| Crystal | Space group | System | Functional | Remark | Volume [Å³ per atom] | experiment |
|---|---|---|---|---|---|---|
| MgZnHg4Se4Te2 | Cm, monoclinic | at 8 GPa | r²SCAN | - | 24.7 | - |
| Y4SeS5 | Cm, monoclinic | - | GGA-PBEsol | - | 25.4 | - |
| Li3SbTe4 | I-42m, tetragonal | - | r²SCAN | - | 32.4 | - |
| beryllium sulfide (BeS) | P4_2/mnm, tetragonal | - | MACE-MPA-0 (machine-learned potential) | - | 15.2 | - |
| B3GaN4 | P3m1, trigonal | - | r²SCAN | - | 7.2 | - |
| La2PtPdP2 | P-6m2, hexagonal | - | r²SCAN | - | 21.2 | - |
| BaSr2Pb3S6 | C2/m, monoclinic | - | r2SCAN+SOC | - | 28.1 | - |
| MgY3N | Pm-3m, cubic | - | WC | - | 22.6 | - |
| Ag2H6N2IBr | Pm | - | r²SCAN | - | 15.3 | - |
| HfZrPtSe6 | P3m1 | -1% biaxial strain in the (0001) plane | sX-LDA | - | 22.5 | - |
| Ni2ZnSb | Fm-3m, cubic | - | SCAN | - | 13.4 | - |
| dicobalt boride (Co2B) | I4/mcm, tetragonal | - | GGA-PBEsol | - | 8.4 | volume = 8.85 Å³/atom (diffraction) |
| LaCaNi4In2 | P-6m2, hexagonal | - | r2SCAN+rVV10+SOC | - | 19.5 | - |
| CuZnAs | Cmcm, orthorhombic | - | optPBE-vdW | - | 17.2 | - |
| LaClBrI | R3m, rhombohedral | - | DFT-LDA | - | 32.0 | - |
| Si5C | P3m1 | - | GGA-PBEsol | - | 16.5 | - |
| InLa2 | Cmcm | - | HSE | - | 33.8 | - |
| H2Br3 | Fdd2 | - | DFT-LDA | - | 20.5 | - |
| In2SSeTe | Cm, monoclinic | - | GGA-PBEsol | - | 30.0 | - |
| LaAg2Al2 | I4/mmm, tetragonal | - | OFR2 | - | 21.0 | - |
| Ca4Ir2PdPtZn2 | Cm, monoclinic | - | PET-OMAD-S (machine-learned potential) | - | 20.1 | - |
| HfTe2 | P63mc | +1% biaxial strain in the (0001) plane | optB88-vdW | - | 32.7 | - |
| α-Zr2N2S | - | -2.4% uniaxial strain along [0001] | r²SCAN | - | 14.4 | unstrained Zr2N2S (P-3m1): volume = 14.43 Å³/atom (diffraction) |
| GaAl3N4 | Amm2, orthorhombic | - | GGA-PBEsol | - | 10.7 | - |
| Cs2SnCl2I2 | I4/mmm | -0.8% biaxial strain in the (100) plane | r²SCAN | - | 42.5 | - |
| In2Sc2Zr | I4/mmm, tetragonal | - | r²SCAN | - | 23.5 | - |
| Ba3OS2 | P-3m1, trigonal | +1.6% uniaxial strain along [1-100] | GGA-PBEsol | - | 27.7 | - |
| PbHg4S3Se2 | C2/m, monoclinic | - | PET-MAD-S 1.6 (machine-learned potential) | - | 23.5 | - |
| Cd2Be2S3Se | R3m | -1.5% uniaxial strain along [1-100] | r2SCAN+rVV10 | - | 20.0 | - |
| AlCoRhNi | Pmmm, orthorhombic | - | HISS | doubtful: it relaxed to a cell whose proportions differ from the given one's by over 8% | 12.8 | - |
| Y3HfCu2 | P4/mmm, tetragonal | - | GGA-PBEsol | - | 21.9 | - |
| TaWMo3 | I4mm | - | EAM (force field) | - | 16.1 | - |